DFT results

As measured, SnCa2O4 (Pbam) has a volume of 13.02 Å³/atom (diffraction). SevenNet-0 (machine-learned potential) predicts that SnCa$_2$O$_4$ (space group Pbam) has a mean atomic volume of 13.5 Å³/atom.

Experimentally, unstrained S (Fddd) has a volume of 26.15 Å³/atom (293 K, diffraction). rev-vdW-DF2 predicts that S (space group C222$_1$) (-0.75% (001) biaxial strain) has a mean atomic volume of 23.8 Å³/atom.

PET-OMAD-S (machine-learned potential) gives In$_2$BSb$_3$ (space group I$\bar{4}$m2) a mean atomic volume of 28.2 Å³/atom.

DFT-PBEsol gives GaAl6BN8 (space group P-4m2) (+1% biaxial strain in the (001) plane) a mean atomic volume of 10.0 Å³/atom.

SevenNet-l3i5 (machine-learned potential) gives ordered Zr$_{1.5}$Ti$_{0.5}$BiP (space group P3m1) a mean atomic volume of 21.6 Å³/atom.

r²SCAN+SOC gives Ti$_4$ScHf$_3$P$_4$ (space group I4mm) a mean atomic volume of 16.1 Å³/atom.

PET-OMat-S (machine-learned potential) predicts that Al$_2$AgNiRu (space group I4mm) (+0.75% (001) biaxial strain) has a mean atomic volume of 14.0 Å³/atom.

DFT-r2SCAN predicts that Nb$_3$HfSi$_2$C$_6$ (space group P3m1) has a mean atomic volume of 13.2 Å³/atom.

DFT-r2SCAN gives Al$_5$Ir (space group Pmmm) a mean atomic volume of 14.9 Å³/atom.

DFT-r2SCAN predicts that SnIn$_4$O$_8$ (space group C2/m) (uniaxial strain ε = -1.6% along [001]) has a mean atomic volume of 14.4 Å³/atom.

r²SCAN+D3(BJ)-ATM gives RuNbSi (space group I4mm) a mean atomic volume of 14.3 Å³/atom.

DFT-HSE06 gives Al$_5$N$_2$As$_3$ (space group Imm2) a mean atomic volume of 16.8 Å³/atom.